First-principles data

| Crystal | Space group | System | Functional | Remark | Total (electronic + ionic) dielectric constant | measured |
|---|---|---|---|---|---|---|
| ordered HfSn0.5Ge0.5O4 | Immm, orthorhombic | +2.4% axial strain in the [100] direction | GGA-PBEsol | - | 19.6 | - |
| ordered AlSe0.5S0.5 | Pmn21, orthorhombic | under uniaxial strain of +1% in the [001] direction, other dimensions fixed | GGA-PBE | - | 9.3 | - |
| Li8PtO6 | R-3, rhombohedral | pressure: 5 GPa | GGA-PBEsol | - | 9.2 | - |
| delafossite CuRhO2 | R-3m | +1.5% shear strain between [0001] and [1-100] | GGA-PBEsol | doubtful | 13.4 | - |
| YPaO4 | I41/amd, tetragonal | under biaxial strain of +1.5% in the (001) plane | r2SCAN+D3(BJ) | - | 23.5 | - |
| YAl2InN4 | P2/m, monoclinic | - | GGA-PBEsol | - | 32.8 | - |
| ilmenite-type ZnSnO3 | R-3 | - | GGA-PBE | - | 15.9 | - |
| LiF | F-43m | - | GGA-PBE | - | 4.5 | LiF (cubic, Fm-3m): static permittivity 9 |
| MgSiN2 | P3m1 | - | RPBE | - | 9.9 | MgSiN2 (Pna21): static permittivity 10 (powder) |
| MgCdZnTe3 | P3m1 | +0.5% biaxial strain in the (0001) plane | GGA-PBE | doubtful | 11.0 | - |
| PbSb2O6-type SrSb2O6 | - | under biaxial strain of +3% in the (0001) plane | GGA-PBE | - | 10.3 | - |
| alpha-CsCl | Pm-3m | - | GGA-PBE | - | 10.0 | static permittivity 6.95 |
| Al4Te2SeS | P3m1 | at 0.5 GPa | PBE+D3(BJ) | doubtful | 9.8 | - |
| ordered In0.5Sc0.5N | P3m1, trigonal | using the InAlN2 cell parameters | GGA-PBEsol | - | 10.9 | - |
| cubic perovskite YAlO3 | Pm-3m, cubic | pressure: 15 GPa | GGA-PBE | - | 180.4 | YAlO3 (Pnma) at ambient pressure: static permittivity 15.7 (at 10 GHz) |
| wurtzite ZnO | - | +3.6% [0001]/[11-20] shear strain | GGA-PBE | doubtful | 11.3 | unstrained ZnO (P63mc): static permittivity 8.5 (300 K) |
| La2PbSnO6 | R-3, rhombohedral | using the La2PbTiO6 cell parameters | GGA-PBEsol | - | 32.7 | - |
| ThO2 | I41/amd, tetragonal | - | r²SCAN | - | 12.7 | ThO2 (phase not stated): static permittivity 18.9 (ceramic, at 1 MHz) |
| MgF2 | P6222, hexagonal | - | GGA-PBEsol | - | 3.0 | MgF2 (P42/mnm): static permittivity 5.1 (ceramic, hot-pressed) |
| 2H-WSe2 | P63/mmc | +3.6% biaxial strain in the (0001) plane | PBE+D3(BJ) | doubtful | 13.8 | unstrained WSe2 (P63/mmc): static permittivity 9 (along c) |
| ordered Ga0.5Al0.5N | P3m1, trigonal | under biaxial strain of +1.5% in the (0001) plane | GGA-PBE | - | 10.0 | - |
| beta-NaS | P63/mmc, hexagonal | -0.5% axial strain in the [0001] direction | GGA-PBE | doubtful | 8.1 | - |
| wurtzite AlN | P63mc | on the lattice of GaN | GGA-PBEsol | - | 9.6 | unstrained AlN (wurtzite, P63mc): static permittivity 8.8 |
| InGaO3 | R-3, rhombohedral | - | GGA-PBEsol | - | 14.1 | - |